Simulation summary

[LDA] Sr2WMoO6 (Fm-3m): magnetic moment = 0.05 μB/atom
[optB88-vdW] Ge2BiSb3S8 (C222): volume = 24.6 Å³/atom
[HSEsol] Sb2STe2 (R3m), at 3 GPa (remark: doubtful: the step to a band edge, which was taken from another method's bands, may not hold here): computed smallest direct gap = 0.375 eV
[AM05] CTiO4 (F-43m): shear modulus (Hill average) = 35.31 GPa, Young's modulus (Hill average) = 97.60 GPa, elastic constant C11 = 168.8 GPa, elastic constant C12 = 122.9 GPa, elastic constant C44 = 47.13 GPa
[LDA] W2N (ditungsten nitride) (I4_1/amd): density = 17.91 g/cm³, mean distance to the nearest neighbour = 2.092 Å, lattice constant a = 4.236 Å, lattice constant c = 7.890 Å, mean distance from the W site to its 3 nearest neighbours = 2.111 Å [experiment: W2N (cubic, Fm-3m): density 17.7 g/cm³]
[GGA-PBEsol] AuCuNiSn (F-43m): density = 12.06 g/cm³, mean distance to the nearest neighbour = 2.696 Å, lattice constant a = 6.225 Å, mean distance from the Au site to its 8 nearest neighbours = 2.696 Å
[GGA-PBEsol] BiVO3 (P4mm): density of states within about 0.2 eV of the Fermi level = 0.450 states/eV per atom, spin polarisation near the Fermi level = 83.23 %, largest spin moment on one atom = 1.609 μB
[LAK] TaNbAs2 (Imm2), +0.8% isotropic strain within the (100) plane: energy relative to the unstrained cell = 1.736 meV/atom, mean in-plane stress, positive in tension = 1.976 GPa
[MACE-MPA-0 (machine-learned potential)] RhAl (rhodium aluminide) (P3m1): formation energy = -0.41 eV/atom [experiment: RhAl (Pm-3m): formation enthalpy -212.7 kJ/mol (powder, direct synthesis calorimetry)]
[GGA-PBEsol] Sr2ZrRuO6 (Amm2), at 2 GPa: volume = 12.9 Å³/atom
[LDA] WSSe (P-3m1): formation energy = -0.88 eV/atom
[GGA-PBEsol] MnTe (manganese(II) telluride) (P6_3/mmc), under uniaxial strain of -2% in the [11-20] direction (remark: not the ground state; doubtful): lattice constant c = 5.699 Å, mean distance to the nearest neighbour = 2.751 Å, shortest distance from Te to its first shell of neighbours = 2.751 Å, longest distance from Te to its first shell of neighbours = 2.774 Å [experiment: unstrained MnTe (P63/mmc): a = 4.116, c = 6.661 Å (polycrystal, 4 K, neutron powder diffraction)]
[GW (G₀W₀@PBE)] GaAlPSb (Pmm2) (remark: doubtful: the step to a band edge, which was taken from another method's bands, may not hold here): computed smallest direct gap = 1.079 eV
[LDA] TiNb3Li4 (Im-3m), -1% isotropic strain within the (111) plane: density of states within about 0.2 eV of the Fermi level = 0.526 states/eV per atom, energy relative to the unstrained cell = 1.847 meV/atom, mean in-plane stress, positive in tension = -1.861 GPa
[MACE-MPA-0 (machine-learned potential)] rock-salt magnesium sulphide (Fm-3m), -1.5% isotropic strain within the (001) plane: energy relative to the unstrained cell = 3.908 meV/atom, mean in-plane stress, positive in tension = -2.469 GPa
[GLLB-SC] LiI (lithium iodide) (Fm-3m), -3% biaxial strain in (001), no Poisson relaxation: computed band gap = 6.88 eV [experiment: unstrained LiI (rock salt, Fm-3m): band gap 6.1 eV (mostly low-temperature values)]
[GGA-PBEsol] epsilon-cobalt monosilicide, -4.5% isotropic strain within the (001) plane: lowest optical phonon at the zone centre (negative if imaginary) = 197.4 cm⁻¹
[GW (G₀W₀@PBEsol)] Li2ZrF6 (lithium hexafluorozirconate) (P-31m), +1% isotropic strain within the (0001) plane: computed smallest direct gap = 11.14 eV
[PBE0] CdHgSSe (P3m1), +2% biaxial strain in (0001), no Poisson relaxation: computed smallest direct gap = 1.176 eV
[TASK] CaS (P63/mmc): computed band gap = 4.23 eV [experiment: CaS (Fm-3m): band gap 4.41 eV]
[AM05] MnBi (manganese bismuth) (P6_3/mmc), +2.4% biaxial strain in (0001), no Poisson relaxation: density of states within about 0.2 eV of the Fermi level = 0.483 states/eV per atom, mean Fermi velocity = 5.164 10⁵ m/s, spin polarisation near the Fermi level = 0.48 %, largest spin moment on one atom = 3.548 μB, mean in-plane stress, positive in tension = 3.223 GPa [experiment: unstrained MnBi (low-temperature phase, NiAs type, P63/mmc): ordered moment 4 μB (for Mn, 10 K, neutron diffraction)]
[r²SCAN] Mg2Cd6S3Se5 (Cm), -2% isotropic strain within the (001) plane: longest distance from S to its first shell of neighbours = 2.569 Å, strain normal to the (001) plane = 2.289 %
[r²SCAN] SrAl2Si2 (P-3m1), under uniaxial strain of +2% in the [0001] direction (remark: without LO-TO splitting): highest zone-center phonon = 375 cm-1
[HSE06@PBE] AgYSi2O6 (P4/mmm), at 4 GPa: computed smallest direct gap = 6.296 eV